Computed values

Crystal, Symmetry, System, Functional, Result, experimental value
kesterite Cu2ZnSnSe4, I-4, -, HSE06 hybrid DFT, calculated E_g^dir 0.901 eV, "band gap 0.95 eV (tetragonal (kesterite or stannite), 300 K, spectroscopic ellipsometry)"
tetragonal platinum(II) sulfate, I-4, -, DFT (PBEsol), calculated E_g^dir 1.897 eV, -
rhombohedral BaSrTe2, R-3m, [11-20] axis strained uniaxially by +3%, HSE06 hybrid DFT, calculated E_g^dir 2.868 eV; strain-induced change in total energy 4.433 meV per atom; uniaxial stress (tension positive) 1.192 GPa, -
rhombohedral CdIn2O6Zn2, R3m, under an applied pressure of 2.5 GPa, N12, calculated E_g^dir 0.885 eV, -
trigonal CLaN2O2Y, P3m1, under an applied pressure of 10 GPa, HSE06 hybrid DFT, calculated E_g^dir 5.288 eV, -
monoclinic BeMg2S3, Cc, -, PBEsol0, calculated E_g^dir 5.182 eV, -
Cs2NaAsBr2Cl4, I4/mmm, -, r²SCAN+rVV10, calculated E_g^dir 3.295 eV, -
monoclinic P4Sr, P21/c, -, HSE06 hybrid DFT, calculated E_g^dir 1.360 eV, -
Rb4AgH5, R-3m, on the lattice of Rb4KH5, GW (G0W0@r²SCAN), calculated E_g^dir 2.897 eV, -
orthorhombic BaCaCdSb2, Cmc21, -, HSE06 hybrid DFT, calculated E_g^dir 1.082 eV, -
bronze-phase titanium(IV) oxide, -, under +2.25% shear between [001] and [010], HISS, calculated E_g^dir 5.367 eV, "unstrained TiO2 (anatase, I41/amd): smallest direct gap 3.5 eV"
trigonal dimagnesium silicate, P-3m1, "(0001) biaxial strain, ε = +0.5%", GW (G0W0@r²SCAN), calculated E_g^dir 7.804 eV, "unstrained Mg2SiO4 (forsterite, Pnma): band gap 7.8 eV"
MgSiO3, R3c, at 6 GPa, HSE06 hybrid DFT, calculated E_g^dir 7.995 eV, "MgSiO3 (enstatite, Pbca) at ambient pressure: band gap 8.8 eV (300 K, normal-incidence specular reflectance)"
Cu2InGaS4, I-4, +1.5% uniaxial strain along [110], DD-RSH-CAM, calculated E_g^dir 2.220 eV, -
orthorhombic CdMg2S4Zn, Amm2, -, HSE06 hybrid DFT, calculated E_g^dir 3.340 eV, -
orthorhombic BiIn2S6Sb, Pmn21, -, B3LYP, calculated E_g^dir 2.596 eV, -
sphalerite-type cadmium(II) telluride, -, under an applied pressure of 2 GPa, DD-r²SCANH, calculated E_g^dir 1.837 eV, CdTe (F-43m) at ambient pressure: band gap 1.49 eV (300 K)
tetragonal Ba2O5Sc2, P4/mmm, under an applied pressure of 9 GPa, DD-PBE0, calculated E_g^dir 3.659 eV, -
hexagonal CInOY, P63mc, -, HSE06 hybrid DFT, calculated E_g^dir 1.986 eV; direction-averaged hole mass m_h (harmonic mean) 0.523 m_0; G_H 77.50 GPa; Hill Young's modulus E_H 195.9 GPa; C11 267.5 GPa; C12 75.74 GPa, -
chalcopyrite CGSe, -, -, HISS, calculated E_g^dir 1.824 eV, band gap 1.68 eV (chalcopyrite)
tetragonal BiIn2Pt4SbTi4, I-4, [110] axis strained uniaxially by +4.5%, DD-r²SCANH+SOC, calculated E_g^dir 0.912 eV, -
orthorhombic distrontium stannate, Cmce, under an applied pressure of 5 GPa, r²SCANh+SOC, calculated E_g^dir 5.024 eV, "Sr2SnO4 (Cmce) at ambient pressure: optical gap 4.6 eV (roughly, at an unstated temperature, by optical absorption)"
trigonal GaSe3Sn, P-31m, "(0001) biaxial strain, ε = +1.5%", HISS, calculated E_g^dir 1.219 eV, -
monoclinic aluminum orthoniobate, P2/c, "(100) biaxial strain, ε = +1%", SCAN0, calculated E_g^dir 5.881 eV, -
monoclinic Br4S4TiZr, C2, -, HSE06+D3(BJ), calculated E_g^dir 2.045 eV, -
Ga3BAs4, P-4m2, -, HSE06 hybrid DFT, calculated E_g^dir 1.227 eV, -
monoclinic AlGaS2Se, Cm, -, GW (G0W0@HSE06), calculated E_g^dir 3.724 eV, -
YSc5WO12, P1, -2% biaxial strain in the (001) plane, r2SCAN meta-GGA, calculated E_g^dir 3.708 eV, -
ZnGa6SnN8, P-42m, on the lattice of ZnAl6SnN8, HSE06 hybrid DFT, calculated E_g^dir 2.471 eV, -
cubic GeMg2Se4, Fd-3m, under an applied pressure of 4.5 GPa, PBE0, calculated E_g^dir 1.023 eV, "GeMg2Se4 (orthorhombic, Pnma) at ambient pressure: band gap 2.02 eV (single crystal)"
tetragonal AlAs2Ga2P, I-4m2, "+3% strain along [100], no Poisson relaxation", TPSSh, calculated E_g^dir 1.759 eV, -
orthorhombic GeHfO8Ti2, Cmmm, -, WC, calculated E_g^dir 1.734 eV, -